Relaxed structures from a DFT study of Mn on Ge's site in GeSe2 (I-42d)

They can include metastable forms and reference structures, such as a clean host or a free molecule. Learned potentials proposed many of the starting structures, and made any amorphous part.

A periodic cell (Ge31MnSe64, charge +1, net moment 2 μB), relaxed in r2SCAN+rVV10:
96
Lattice="0 -11.5864 -9.6418 -11.5864 0 -9.6418 11.5864 0 -9.6418" pbc="T T T"
Se -1.447 -10.132 -25.304
Ge -2.899 -8.686 -24.094
Ge 2.891 -8.696 -24.105
Se -4.332 -10.148 -22.905
Se 1.454 -10.134 -22.892
Se -1.461 -7.236 -22.893
Ge 2.895 -5.79 -21.69
Se 4.355 -10.151 -20.5
Se -7.282 -10.138 -20.457
Se -1.45 -10.148 -20.489
Se -4.338 -7.227 -20.493
Se 1.453 -7.236 -20.49
Se -1.429 -4.349 -20.498
Ge -5.789 -11.583 -19.294
Ge 0.008 -5.795 -19.29
Se -10.195 -10.161 -18.143
Se 7.238 -10.157 -18.077
Se -4.354 -10.133 -18.092
Se 1.438 -10.136 -18.086
Se -7.229 -7.236 -18.08
Se -1.43 -7.23 -18.077
Se 4.367 -7.248 -18.079
Se -4.354 -4.346 -18.086
Se 1.454 -4.306 -18.124
Se -1.385 -1.43 -18.143
Ge -5.801 -8.698 -16.883
Ge 0 -8.694 -16.88
Ge 5.809 -8.686 -16.872
Ge 11.575 -8.684 -16.865
Ge 0.017 -2.908 -16.869
Ge 5.779 -2.901 -16.873
Se -7.268 -10.142 -15.693
Se -1.454 -10.135 -15.683
Se 4.346 -10.127 -15.687
Se -4.363 -7.262 -15.661
Se -10.129 -7.25 -15.687
Se 1.431 -7.246 -15.664
Se 7.253 -7.244 -15.667
Se -7.224 -4.327 -15.665
Se -1.455 -4.339 -15.69
Se 4.334 -4.343 -15.671
Se 1.446 -1.461 -15.659
Se -4.315 -1.449 -15.691
Ge -2.892 -8.694 -14.475
Ge 2.903 -8.681 -14.485
Ge -2.887 -2.894 -14.463
Ge 2.902 -2.903 -14.451
Se 1.464 -10.137 -13.274
Se 4.343 -7.251 -13.264
Se -7.262 -7.226 -13.28
Se -4.32 -4.359 -13.273
Se 7.247 -4.329 -13.26
Se -1.45 -1.453 -13.254
Se 4.337 -1.436 -13.267
Se -4.343 -10.118 -13.245
Se -1.449 -7.265 -13.243
Se -10.132 -4.317 -13.239
Se 1.461 -4.348 -13.247
Se -7.245 -1.463 -13.247
Ge 2.911 -11.575 -12.071
Ge 2.903 -5.807 -12.056
Ge 8.684 -5.78 -12.056
Ge -2.891 -0.002 -12.051
Ge 2.894 -0.002 -12.051
Ge -2.891 -5.798 -12.044
Se -4.349 -7.232 -10.853
Se 1.429 -7.238 -10.857
Se -7.239 -4.355 -10.85
Se -4.355 -1.438 -10.862
Se -1.438 -10.193 -10.79
Se -1.452 -4.351 -10.843
Se 4.335 -4.358 -10.848
Se -10.155 -1.389 -10.793
Se 1.45 -1.441 -10.849
Se 7.279 -1.447 -10.818
Mn -0.003 -11.584 -9.654
Ge 5.794 -5.792 -9.653
Ge -5.791 -5.792 -9.642
Ge -0.005 -5.793 -9.645
Ge 0.002 0 -9.647
Ge 5.791 -0.003 -9.648
Se -1.447 -7.28 -8.473
Se 1.431 -4.355 -8.432
Se -4.362 -4.335 -8.441
Se -7.234 -1.428 -8.436
Se -1.434 -1.446 -8.439
Se 4.357 -1.45 -8.444
Ge 0.001 -2.893 -7.234
Ge 5.802 -2.89 -7.241
Se -1.434 -4.34 -6.022
Se -4.35 -1.455 -6.042
Se 1.455 -1.45 -6.038
Ge -2.903 -2.901 -4.845
Ge 2.897 -2.892 -4.835
Se -1.465 -1.444 -3.633
Ge -2.912 -0.009 -2.429

A periodic cell (Ge31MnSe64, charge -1, net moment 4 μB), relaxed in r2SCAN+rVV10:
96
Lattice="0 -11.5864 -9.6418 -11.5864 0 -9.6418 11.5864 0 -9.6418" pbc="T T T"
Se -1.422 -10.122 -25.414
Ge -2.857 -8.721 -24.16
Se -4.309 -10.136 -22.925
Se 1.451 -10.133 -22.925
Se -1.451 -7.253 -22.938
Ge 2.881 -11.58 -21.714
Ge 8.676 -11.511 -21.622
Se -7.185 -10.16 -20.529
Se -1.447 -10.149 -20.499
Se 4.306 -10.144 -20.484
Se -4.357 -7.242 -20.515
Se 1.443 -7.245 -20.514
Se -1.455 -4.383 -20.507
Ge -5.768 -11.581 -19.288
Ge -0.001 -11.585 -19.291
Ge -0.004 -5.816 -19.296
Ge 5.79 -5.793 -19.278
Se -10.096 -9.996 -18.239
Se -1.5 -1.59 -18.238
Se -4.344 -10.129 -18.071
Se 1.433 -10.139 -18.082
Se 7.197 -10.141 -18.078
Se -1.442 -7.272 -18.096
Se -7.234 -7.24 -18.107
Se 4.347 -7.236 -18.067
Se 1.418 -4.401 -18.054
Se -4.356 -4.339 -18.11
Ge -0.079 -2.908 -16.956
Ge -5.801 -8.682 -16.886
Ge -0.006 -8.699 -16.865
Ge 5.77 -8.698 -16.858
Se 1.413 -1.465 -15.772
Se -7.258 -10.115 -15.686
Se -1.455 -10.13 -15.659
Se 1.447 -7.274 -15.652
Se 7.248 -7.268 -15.677
Se -4.344 -7.247 -15.691
Se -7.251 -4.335 -15.694
Se 4.33 -4.318 -15.683
Se -4.338 -1.469 -15.68
Se 4.331 -10.141 -15.647
Se -10.168 -7.225 -15.635
Se -1.433 -4.363 -15.639
Ge -8.702 -8.67 -14.482
Ge -2.919 -8.694 -14.462
Ge -8.672 -2.889 -14.459
Ge -2.892 -2.916 -14.48
Ge 2.853 -2.865 -14.521
Ge 2.867 -8.729 -14.425
Se -4.362 -10.153 -13.3
Se -1.475 -7.249 -13.257
Se 4.315 -7.246 -13.266
Se -10.117 -4.332 -13.255
Se 1.445 -4.329 -13.292
Se 7.268 -4.337 -13.265
Se -7.229 -1.427 -13.301
Se -1.458 -1.449 -13.284
Se 4.303 -1.444 -13.292
Se 1.468 -10.166 -13.17
Se -7.26 -7.246 -13.247
Se -4.336 -4.335 -13.243
Ge 2.886 -5.77 -12.08
Ge 8.692 -5.817 -12.08
Ge -2.886 -0.005 -12.069
Ge -8.69 -5.787 -12.046
Ge -2.906 -5.798 -12.047
Ge -8.68 -0.072 -11.98
Se 1.443 -7.202 -10.87
Se -1.455 -4.341 -10.869
Se 4.346 -4.346 -10.87
Se 1.442 -1.436 -10.86
Se 7.178 -1.423 -10.893
Se -4.345 -7.236 -10.831
Se -7.253 -4.35 -10.824
Se -4.314 -1.439 -10.839
Se -1.591 -10.093 -10.694
Se -10.002 -1.489 -10.696
Ge -0.003 -5.768 -9.655
Ge 5.792 -5.791 -9.666
Ge 5.764 -0.001 -9.65
Mn 11.583 0.001 -9.638
Se 1.437 -4.311 -8.459
Se -1.425 -7.185 -8.416
Se -4.353 -4.348 -8.429
Se -7.204 -1.44 -8.432
Se -1.435 -1.442 -8.436
Se 4.341 -1.448 -8.425
Ge 0.068 -8.68 -7.315
Ge -5.777 -2.888 -7.218
Ge 0.004 -2.886 -7.223
Ge 5.797 -2.901 -7.244
Se -1.453 -4.31 -6.013
Se 1.447 -1.454 -6.012
Se -4.338 -1.447 -6.005
Ge -2.869 -2.855 -4.783
Se -1.471 -1.413 -3.531

A periodic cell (Ge31MnSe64, charge -3, net moment 4 μB), relaxed in r2SCAN+rVV10:
96
Lattice="0 -11.5864 -9.6418 -11.5864 0 -9.6418 11.5864 0 -9.6418" pbc="T T T"
Se -1.456 -10.126 -25.387
Se -1.512 -7.268 -22.955
Se -4.35 -10.153 -22.905
Se 1.471 -10.144 -22.95
Ge 2.87 -11.57 -21.697
Ge 2.877 -5.784 -21.473
Se 1.151 -7.409 -20.591
Se -7.226 -10.21 -20.539
Se -1.426 -10.109 -20.535
Se 4.294 -10.14 -20.458
Se -4.388 -7.251 -20.517
Se -1.516 -4.406 -20.452
Ge -0.029 -11.553 -19.28
Ge -0.072 -5.911 -19.293
Ge -5.799 -5.809 -19.273
Se -4.362 -10.152 -18.092
Se 7.181 -10.106 -18.093
Se -10.075 -10.034 -18.073
Se -7.247 -7.272 -18.1
Se 4.329 -7.154 -18.143
Se 1.387 -4.465 -18.104
Se -4.357 -4.33 -18.11
Se -1.52 -1.604 -18.103
Se 1.392 -10.16 -18.001
Se -1.526 -7.253 -17.971
Ge -0.099 -2.968 -16.953
Ge -11.475 -8.695 -16.873
Ge -5.811 -8.714 -16.877
Ge 5.72 -8.647 -16.923
Ge -5.805 -2.925 -16.859
Ge -0.058 -8.698 -16.822
Ge 5.801 -2.874 -16.824
Se 1.401 -1.52 -15.759
Se -7.272 -10.1 -15.658
Se 4.3 -10.098 -15.698
Se -4.368 -7.255 -15.695
Se 7.192 -7.268 -15.681
Se -7.269 -4.366 -15.694
Se -1.477 -10.14 -15.598
Se 1.418 -7.271 -15.636
Se -1.392 -4.417 -15.561
Se 4.335 -4.318 -15.638
Se -4.353 -1.506 -15.648
Se -10.209 -7.195 -15.519
Ge 8.666 -8.74 -14.524
Ge -2.87 -2.942 -14.472
Ge 2.839 -2.882 -14.485
Ge -2.967 -8.7 -14.438
Ge 2.842 -8.726 -14.419
Ge -8.663 -8.607 -14.421
Ge -8.711 -2.934 -14.447
Ge 8.707 -2.848 -14.404
Se -7.236 -1.393 -13.429
Se -4.424 -10.176 -13.331
Se -1.511 -7.238 -13.276
Se 4.297 -7.246 -13.257
Se -10.106 -4.389 -13.27
Se 7.251 -4.353 -13.276
Se -1.482 -1.445 -13.26
Se 1.456 -10.16 -13.171
Se -7.254 -7.241 -13.153
Se -4.344 -4.327 -13.238
Se 1.434 -4.338 -13.24
Se 4.289 -1.466 -13.242
Ge 8.671 -5.821 -12.068
Ge -2.915 -11.47 -12.004
Ge -2.918 -5.795 -12.04
Ge 2.868 -5.795 -12.042
Ge -8.703 -0.135 -12.029
Ge -2.924 -0.017 -12.021
Se -1.449 -4.357 -10.861
Se -7.009 -4.161 -10.885
Se -4.405 -1.492 -10.86
Se 7.186 -1.403 -10.891
Se -1.581 -10.058 -10.816
Se -4.307 -7.202 -10.757
Se 1.43 -7.233 -10.831
Se 4.337 -4.37 -10.837
Se -10.033 -1.546 -10.838
Se 1.426 -1.412 -10.829
Ge -0.027 -5.798 -9.624
Ge -5.758 -5.674 -9.643
Ge -5.817 -0.026 -9.637
Ge 5.766 -0.003 -9.644
Mn 11.58 -0.01 -9.644
Se 1.41 -4.31 -8.458
Se -1.475 -1.439 -8.466
Se -1.41 -7.213 -8.358
Se 4.349 -1.446 -8.402
Se -4.315 -4.362 -8.287
Se -7.241 -1.414 -8.345
Ge -0.02 -2.865 -7.236
Se -1.463 -4.289 -6.014
Se 1.454 -1.464 -6.049
Se -4.363 -1.432 -5.953
Se -1.481 -1.434 -3.505

A periodic cell (Ge31MnSe64, charge -2, net moment 5 μB), relaxed in r2SCAN+rVV10:
96
Lattice="0 -11.5864 -9.6418 -11.5864 0 -9.6418 11.5864 0 -9.6418" pbc="T T T"
Se -1.416 -10.112 -25.376
Ge -2.854 -8.71 -24.147
Se -4.314 -10.116 -22.904
Se 1.467 -10.127 -22.914
Se -1.46 -7.239 -22.912
Ge 2.896 -11.578 -21.71
Se -7.203 -10.183 -20.56
Se -1.446 -10.153 -20.496
Se 4.32 -10.154 -20.463
Se -4.355 -7.225 -20.506
Se 1.441 -7.215 -20.501
Se -1.463 -4.349 -20.483
Ge -5.802 -11.576 -19.287
Ge 0.002 -11.584 -19.284
Ge 0.002 -5.777 -19.279
Se -4.361 -10.135 -18.071
Se 1.436 -10.134 -18.077
Se 7.241 -10.126 -18.091
Se -10.048 -10.018 -18.088
Se -7.243 -7.261 -18.122
Se -1.435 -7.263 -18.109
Se 4.358 -7.231 -18.066
Se -4.345 -4.314 -18.127
Se -1.533 -1.554 -18.089
Se 1.4 -4.377 -18.012
Ge -11.461 -8.687 -16.9
Ge -5.798 -8.672 -16.88
Ge -0.005 -8.686 -16.867
Ge 5.796 -8.697 -16.874
Ge -0.124 -2.893 -16.902
Se -1.451 -10.112 -15.658
Se 4.349 -10.126 -15.661
Se 1.468 -7.273 -15.664
Se 7.234 -7.262 -15.653
Se -4.331 -7.219 -15.721
Se -7.257 -4.357 -15.725
Se 4.35 -4.32 -15.656
Se 1.413 -1.469 -15.729
Se -7.227 -10.083 -15.634
Se -4.361 -1.492 -15.634
Se -10.192 -7.187 -15.533
Se -1.401 -4.39 -15.54
Ge -2.938 -8.683 -14.473
Ge -8.687 -8.639 -14.451
Ge -8.645 -2.895 -14.472
Ge -2.9 -2.938 -14.452
Ge 2.854 -2.873 -14.505
Ge 2.88 -8.729 -14.425
Se -4.392 -10.186 -13.393
Se -7.192 -1.391 -13.391
Se -1.491 -7.223 -13.294
Se 4.328 -7.226 -13.282
Se -10.095 -4.351 -13.29
Se 7.26 -4.351 -13.28
Se 1.456 -4.341 -13.269
Se 4.314 -1.461 -13.271
Se -1.468 -1.449 -13.274
Se 1.471 -10.162 -13.196
Se -7.223 -7.247 -13.203
Se -4.364 -4.326 -13.2
Ge 2.889 -5.789 -12.063
Ge 8.696 -5.791 -12.06
Ge -2.897 -0.004 -12.063
Ge -2.893 -11.461 -12.031
Ge -8.68 -5.78 -12.046
Ge -2.907 -5.798 -12.048
Ge -8.69 -0.117 -12.028
Se -1.444 -4.362 -10.857
Se 4.351 -4.356 -10.861
Se 1.446 -1.429 -10.858
Se 7.205 -1.397 -10.925
Se -1.562 -10.048 -10.843
Se -4.316 -7.241 -10.804
Se 1.458 -7.23 -10.849
Se -7.274 -4.341 -10.795
Se -10.026 -1.527 -10.841
Se -4.32 -1.428 -10.817
Ge 5.808 -0.002 -9.651
Mn 0.002 -11.577 -9.643
Ge -5.792 -5.792 -9.645
Ge -0.002 -5.802 -9.638
Ge 5.793 -5.79 -9.643
Se 1.434 -4.315 -8.471
Se -1.399 -7.201 -8.368
Se -4.359 -4.35 -8.426
Se -7.236 -1.448 -8.439
Se -1.432 -1.441 -8.429
Se 4.364 -1.438 -8.432
Ge -5.794 -2.885 -7.229
Ge 0.007 -2.894 -7.223
Ge 5.798 -2.904 -7.24
Se -1.466 -4.31 -6.025
Se -4.348 -1.458 -6.013
Se 1.452 -1.466 -6.013
Ge -2.874 -2.853 -4.781
Se -1.467 -1.414 -3.558

A periodic cell (Ge31MnSe64, net moment 3 μB), relaxed in r2SCAN+rVV10:
96
Lattice="0 -11.5864 -9.6418 -11.5864 0 -9.6418 11.5864 0 -9.6418" pbc="T T T"
Se -1.452 -10.128 -25.353
Se -4.316 -10.133 -22.913
Se 1.444 -10.131 -22.918
Se -1.445 -7.235 -22.916
Ge 2.883 -11.581 -21.712
Se -7.227 -10.155 -20.498
Se -1.444 -10.148 -20.495
Se 4.325 -10.141 -20.505
Se -4.346 -7.22 -20.507
Se 1.447 -7.23 -20.508
Se -1.436 -4.352 -20.507
Ge -5.772 -11.583 -19.291
Ge 0.002 -11.582 -19.283
Ge 5.768 -11.577 -19.292
Ge 0.003 -5.796 -19.297
Se -10.198 -10.187 -18.183
Se -1.39 -1.389 -18.177
Se -4.342 -10.126 -18.091
Se 1.444 -10.133 -18.085
Se 7.214 -10.144 -18.074
Se -7.236 -7.235 -18.104
Se -1.44 -7.24 -18.092
Se 4.349 -7.232 -18.08
Se 1.445 -4.351 -18.097
Se -4.351 -4.331 -18.108
Ge -5.8 -8.687 -16.899
Ge -0.002 -8.688 -16.885
Ge 5.78 -8.686 -16.873
Ge -0.004 -2.869 -16.942
Se -7.266 -10.124 -15.707
Se -1.455 -10.119 -15.682
Se 4.338 -10.128 -15.665
Se -10.154 -7.268 -15.706
Se 1.441 -7.264 -15.662
Se 7.242 -7.255 -15.676
Se -4.36 -7.244 -15.694
Se -7.234 -4.331 -15.693
Se -1.443 -4.313 -15.716
Se 4.336 -4.325 -15.683
Se -4.326 -1.454 -15.701
Se 1.447 -1.449 -15.711
Ge -8.704 -8.687 -14.486
Ge -2.92 -8.689 -14.484
Ge 2.879 -8.709 -14.453
Ge 8.709 -8.688 -14.481
Ge -2.883 -2.891 -14.485
Ge 2.875 -2.89 -14.485
Se -4.375 -10.147 -13.323
Se -1.469 -7.262 -13.263
Se 4.325 -7.253 -13.263
Se -7.259 -7.232 -13.291
Se -10.116 -4.31 -13.254
Se -4.326 -4.341 -13.282
Se 1.448 -4.342 -13.27
Se 7.266 -4.324 -13.258
Se -7.21 -1.426 -13.322
Se -1.444 -1.445 -13.278
Se 4.318 -1.443 -13.28
Se 1.465 -10.168 -13.227
Ge -2.927 -11.538 -12.054
Ge -8.69 -5.79 -12.065
Ge -2.897 -5.792 -12.064
Ge 2.887 -5.797 -12.069
Ge 8.696 -5.79 -12.068
Ge -2.882 -0.001 -12.067
Ge -8.659 -0.043 -12.047
Se -4.348 -7.226 -10.86
Se 1.429 -7.229 -10.863
Se -7.243 -4.356 -10.855
Se 4.335 -4.358 -10.869
Se -1.454 -4.347 -10.863
Se -4.332 -1.435 -10.862
Se 1.443 -1.432 -10.856
Se 7.219 -1.416 -10.864
Se -1.611 -10.106 -10.724
Se -9.982 -1.474 -10.726
Mn -0.001 -11.583 -9.822
Ge -0.002 -5.778 -9.654
Ge 5.792 -5.784 -9.66
Ge -5.793 -5.791 -9.648
Se -1.441 -7.223 -8.453
Se 1.445 -4.336 -8.451
Se -4.348 -4.349 -8.443
Se -7.213 -1.434 -8.429
Se -1.438 -1.443 -8.439
Se 4.341 -1.444 -8.441
Ge 0.003 -8.711 -7.3
Ge 5.795 -2.889 -7.254
Ge -5.78 -2.898 -7.233
Ge 0.002 -2.895 -7.24
Se -1.443 -4.316 -6.016
Se -4.34 -1.452 -6.028
Se 1.449 -1.46 -6.034
Ge -2.879 -2.867 -4.811
Ge 2.919 -2.884 -4.836
Se -1.46 -1.408 -3.59

A periodic cell (Ge15MnSe32, charge -3, net moment 4 μB), relaxed in r2SCAN+rVV10:
48
Lattice="-11.5864 0 0 0 -11.5864 0 -5.7932 -5.7932 9.6418" pbc="T T T"
Ge -5.771 -11.569 0.063
Ge -11.595 -5.802 0.065
Se -10.084 -10.034 1.108
Se -4.365 -4.321 1.107
Se -1.497 -1.472 1.131
Se -7.183 -7.232 1.151
Se -4.32 -10.147 1.298
Se -1.422 -7.224 1.304
Se -10.182 -4.331 1.256
Se -7.228 -1.434 1.262
Ge -11.508 -8.76 2.382
Ge -5.733 -8.62 2.441
Ge -5.819 -2.953 2.417
Ge -11.682 -2.806 2.353
Se -4.374 -13.112 3.633
Se -10.138 -13.033 3.555
Se -13.005 -10.112 3.628
Se -7.218 -10.059 3.607
Se -10.134 -7.246 3.63
Se -7.25 -4.357 3.649
Se -13.016 -4.32 3.629
Se -4.298 -7.225 3.66
Ge -8.677 -8.641 4.839
Ge -14.488 -2.94 4.847
Ge -8.74 -14.474 4.872
Ge -14.402 -8.668 4.972
Se -7.178 -12.87 5.882
Se -4.465 -10.329 5.885
Se -12.822 -6.991 5.852
Se -10.281 -4.479 5.861
Se -10.103 -10.119 6.041
Se -13.081 -13.043 6.056
Se -7.296 -7.234 6.122
Se -4.269 -4.351 6.141
Ge -14.592 -11.605 7.204
Ge -8.622 -11.565 7.202
Ge -14.359 -5.866 7.247
Ge -8.752 -5.673 7.233
Se -7.331 -15.823 8.308
Se -15.739 -7.338 8.34
Se -10.092 -13.036 8.374
Se -13.078 -10.15 8.364
Se -13.011 -15.934 8.523
Se -15.918 -13.05 8.541
Se -7.256 -10.145 8.51
Se -10.117 -7.187 8.493
Ge -11.575 -11.579 9.541
Mn -5.756 -5.794 9.485

A periodic cell (Ge15MnSe32, charge +1, net moment 2 μB), relaxed in HSE06:
48
Lattice="-11.5864 0 0 0 -11.5864 0 -5.7932 -5.7932 9.6418" pbc="T T T"
Ge -11.586 -5.794 0.004
Ge -5.803 -5.794 0
Se -10.166 -10.093 1.141
Se -1.441 -1.498 1.135
Se -4.359 -10.168 1.224
Se -7.216 -7.258 1.198
Se -1.427 -7.263 1.189
Se -10.167 -4.33 1.193
Se -4.387 -4.339 1.205
Se -7.23 -1.419 1.195
Ge -11.574 -8.685 2.41
Ge -5.781 -8.684 2.408
Ge -11.606 -2.915 2.412
Ge -5.813 -2.883 2.397
Se -4.326 -13.056 3.588
Se -10.156 -13.044 3.582
Se -13.003 -10.13 3.61
Se -7.237 -10.099 3.623
Se -10.153 -7.251 3.633
Se -4.324 -7.272 3.613
Se -13.04 -4.346 3.63
Se -7.236 -4.299 3.633
Ge -8.716 -14.469 4.808
Ge -14.463 -8.703 4.812
Ge -8.681 -8.665 4.827
Ge -2.917 -2.917 4.819
Se -13.076 -13.056 6.019
Se -10.098 -10.14 6.009
Se -4.317 -10.131 6.025
Se -13.026 -7.239 5.99
Se -7.265 -7.203 6.04
Se -4.331 -4.375 6.036
Se -10.147 -4.34 5.994
Se -7.28 -13.075 6.066
Ge -14.49 -11.599 7.228
Ge -8.688 -11.571 7.245
Ge -14.452 -5.806 7.22
Ge -8.711 -5.753 7.222
Se -13.026 -15.949 8.426
Se -15.954 -13.018 8.427
Se -10.125 -12.999 8.449
Se -13.045 -10.175 8.431
Se -7.216 -10.145 8.434
Se -7.318 -15.919 8.531
Se -15.844 -7.232 8.489
Se -10.086 -7.21 8.472
Ge -11.583 -5.788 9.631
Mn -5.788 -5.802 9.605

A periodic cell (Ge15MnSe32, net moment 3 μB), relaxed in HSE06:
48
Lattice="-11.5864 0 0 0 -11.5864 0 -5.7932 -5.7932 9.6418" pbc="T T T"
Ge -5.784 -11.578 0.027
Ge -5.799 -5.795 0.034
Se -10.168 -10.19 1.131
Se -1.444 -1.408 1.108
Se -7.216 -7.263 1.228
Se -1.409 -7.266 1.198
Se -10.191 -4.334 1.196
Se -4.372 -4.344 1.231
Se -7.208 -1.435 1.233
Se -4.365 -10.156 1.264
Ge -11.633 -2.847 2.341
Ge -11.563 -8.748 2.358
Ge -5.788 -2.884 2.435
Ge -5.786 -8.693 2.45
Se -10.14 -13.036 3.54
Se -13.022 -10.141 3.591
Se -10.137 -7.307 3.58
Se -4.33 -7.263 3.635
Se -13.044 -4.286 3.586
Se -7.233 -4.309 3.634
Se -4.344 -13.058 3.654
Se -7.225 -10.113 3.673
Ge -14.481 -14.488 4.844
Ge -14.427 -8.68 4.805
Ge -8.693 -8.687 4.84
Ge -8.755 -2.907 4.778
Se -12.981 -7.206 5.946
Se -10.205 -4.385 5.9
Se -13.051 -13.037 6.044
Se -10.117 -10.148 6.035
Se -4.277 -10.09 6.05
Se -7.311 -7.195 6.048
Se -7.325 -13.114 6.061
Se -4.282 -4.381 6.062
Ge -14.474 -11.585 7.245
Ge -8.704 -11.596 7.248
Ge -14.401 -5.82 7.237
Ge -8.769 -5.729 7.207
Se -12.986 -15.941 8.437
Se -15.937 -13.013 8.427
Se -7.229 -10.169 8.416
Se -7.452 -15.875 8.5
Se -10.134 -13.008 8.48
Se -13.036 -10.17 8.468
Se -10.126 -7.203 8.463
Se -15.702 -7.236 8.561
Mn -5.816 -5.779 9.415
Ge -5.797 -11.593 9.636

A periodic cell (Ge15MnSe32, charge -1, net moment 4 μB), relaxed in HSE06:
48
Lattice="-11.5864 0 0 0 -11.5864 0 -5.7932 -5.7932 9.6418" pbc="T T T"
Ge -5.785 -11.582 0.018
Ge -5.795 -5.793 0.006
Se -10.092 -9.984 1.058
Se -1.51 -1.596 1.071
Se -7.222 -7.253 1.198
Se -1.427 -7.214 1.21
Se -10.187 -4.375 1.213
Se -4.368 -4.343 1.204
Se -7.202 -1.439 1.243
Se -4.368 -10.15 1.255
Ge -11.529 -8.688 2.33
Ge -11.675 -2.912 2.343
Ge -5.799 -8.687 2.429
Ge -5.78 -2.894 2.432
Se -10.171 -13.072 3.516
Se -13.001 -10.106 3.546
Se -4.335 -7.26 3.612
Se -7.236 -4.323 3.619
Se -4.316 -13.09 3.654
Se -7.253 -10.075 3.666
Se -10.179 -7.251 3.654
Se -13.016 -4.352 3.676
Ge -14.425 -8.68 4.779
Ge -8.745 -2.896 4.766
Ge -8.707 -8.642 4.858
Ge -14.477 -2.948 4.87
Se -7.31 -13.05 5.98
Se -13.052 -13.039 6.035
Se -10.131 -10.138 6.021
Se -4.281 -10.116 5.986
Se -13.018 -7.218 5.973
Se -10.143 -4.37 5.954
Se -7.293 -7.205 6.089
Se -4.305 -4.381 6.109
Ge -14.479 -11.575 7.218
Ge -8.697 -11.589 7.209
Ge -14.457 -5.862 7.296
Ge -8.706 -5.709 7.289
Se -12.992 -15.96 8.421
Se -15.934 -13.005 8.397
Se -7.23 -10.166 8.386
Se -10.162 -7.202 8.42
Se -7.379 -15.867 8.537
Se -10.124 -13.007 8.453
Se -13.04 -10.158 8.452
Se -15.746 -7.291 8.587
Ge -5.8 -11.591 9.617
Mn -5.796 -5.801 9.622

A periodic cell (Ge15MnSe32, charge -2, net moment 5 μB), relaxed in HSE06:
48
Lattice="-11.5864 0 0 0 -11.5864 0 -5.7932 -5.7932 9.6418" pbc="T T T"
Se -4.379 -10.152 1.246
Se -10.045 -10.009 1.202
Se -7.215 -7.264 1.183
Se -1.386 -7.233 1.238
Se -10.229 -4.352 1.239
Se -4.379 -4.331 1.193
Se -1.561 -1.56 1.188
Se -7.202 -1.446 1.215
Ge -11.464 -8.687 2.379
Ge -5.792 -8.685 2.432
Ge -11.733 -2.884 2.371
Ge -5.797 -2.896 2.431
Se -10.171 -13.07 3.51
Se -12.998 -10.104 3.534
Se -4.321 -7.266 3.609
Se -7.257 -4.323 3.608
Se -4.371 -13.102 3.697
Se -7.219 -10.076 3.688
Se -10.156 -7.214 3.709
Se -13.013 -4.37 3.713
Ge -14.414 -8.698 4.774
Ge -8.756 -2.885 4.762
Ge -8.682 -8.628 4.861
Ge -14.493 -2.963 4.869
Se -7.32 -13.008 5.943
Se -4.281 -10.155 5.95
Se -13.005 -7.219 5.922
Se -10.163 -4.362 5.92
Se -13.069 -13.051 6.037
Se -10.119 -10.119 6.025
Se -7.286 -7.215 6.112
Se -4.304 -4.383 6.117
Ge -14.486 -11.583 7.216
Ge -8.699 -11.583 7.209
Ge -14.471 -5.917 7.265
Ge -8.683 -5.652 7.257
Se -13.011 -15.998 8.399
Se -7.343 -15.821 8.416
Se -15.933 -13.008 8.411
Se -7.236 -10.174 8.404
Se -10.131 -7.171 8.396
Se -10.114 -13.012 8.457
Se -13.05 -10.165 8.454
Se -15.776 -7.339 8.459
Ge -11.586 -11.589 9.639
Ge -5.799 -11.592 9.637
Ge -11.573 -5.794 9.633
Mn -5.789 -5.793 9.632

A periodic cell (Ge15MnSe32, charge -3, net moment 6 μB), relaxed in HSE06:
48
Lattice="-11.5864 0 0 0 -11.5864 0 -5.7932 -5.7932 9.6418" pbc="T T T"
Ge -5.749 -11.564 0.024
Mn -0.016 -11.577 0.003
Se -7.153 -7.175 1.128
Se -10.241 -4.429 1.126
Se -4.327 -10.102 1.226
Se -1.567 -1.606 1.154
Se -10.094 -10.041 1.299
Se -4.263 -4.346 1.333
Se -7.145 -1.41 1.288
Se -1.471 -7.213 1.356
Ge -11.724 -2.958 2.301
Ge -11.513 -8.675 2.429
Ge -5.759 -8.622 2.392
Ge -5.722 -2.882 2.468
Se -10.182 -13.114 3.422
Se -12.999 -10.095 3.63
Se -7.208 -10.023 3.608
Se -4.304 -7.255 3.643
Se -7.246 -4.303 3.589
Se -10.161 -7.183 3.705
Se -12.998 -4.385 3.697
Se -4.34 -13.091 3.776
Ge -8.769 -2.883 4.728
Ge -8.665 -8.603 4.821
Ge -14.407 -14.516 4.921
Ge -14.466 -8.727 4.865
Se -7.326 -12.986 5.864
Se -10.101 -10.108 5.949
Se -13.004 -7.226 5.947
Se -10.166 -4.343 5.927
Se -4.286 -10.192 6.013
Se -13.065 -13.036 6.125
Se -7.277 -7.205 6.106
Se -4.259 -4.386 6.103
Ge -8.7 -11.573 7.162
Ge -14.448 -5.904 7.292
Ge -8.675 -5.637 7.253
Ge -14.5 -11.588 7.48
Se -16.274 -13.175 8.289
Se -12.993 -15.982 8.439
Se -7.295 -15.794 8.357
Se -7.291 -10.183 8.418
Se -12.741 -9.956 8.399
Se -10.137 -7.158 8.39
Se -10.082 -12.973 8.459
Se -15.756 -7.314 8.496
Ge -5.892 -11.695 9.606
Ge -11.491 -11.458 9.629
